Cd2ZnTe3 in I-4m2
functional: LAK
volume: 35 Å^3/atom

PtCu in Pmmn
functional: PET-OMAD-S (machine-learned potential)
volume: 13 Å^3/atom

GaP
functional: rSCAN
volume: 21 Å^3/atom
lab value: volume = 20.24 Å³/atom (diffraction)

ScNaSe₂ in R3̄m
functional: GGA-PBE
volume: 23 Å^3/atom

D022 Al₃Ti in I4/mmm, uniaxial strain ∥ [001]: +1.6%
functional: r2SCAN meta-GGA
volume: 16 Å^3/atom

cubic BP
functional: TPSS
volume: 12 Å^3/atom
lab value: volume = 11.68 Å³/atom (diffraction)

B2 RuTi in Pm-3m
functional: GGA-PBE
volume: 15 Å^3/atom
lab value: volume = 14.42 Å³/atom (diffraction)

ordered CdS₀.₅Se₀.₅ in P4̄m2, uniaxial strain ∥ [001]: +2%
functional: PET-MAD-S 1.6 (machine-learned potential)
volume: 27 Å^3/atom

β1-AlCu₃ in Fm3̄m, at 20 GPa
functional: PET-MAD-S 1.6 (machine-learned potential)
volume: 11 Å^3/atom

Be in P6₃/mmc
functional: SevenNet-l3i5 (machine-learned potential)
volume: 8 Å^3/atom
lab value: volume = 8.11 Å³/atom (diffraction)

cubic Rb₂Te, uniaxial strain ∥ [001]: -3%
functional: GGA-PBEsol
volume: 49 Å^3/atom

LiInSi in F-43m
functional: MACE-MPA-0+D3(BJ) (machine-learned potential)
volume: 19 Å^3/atom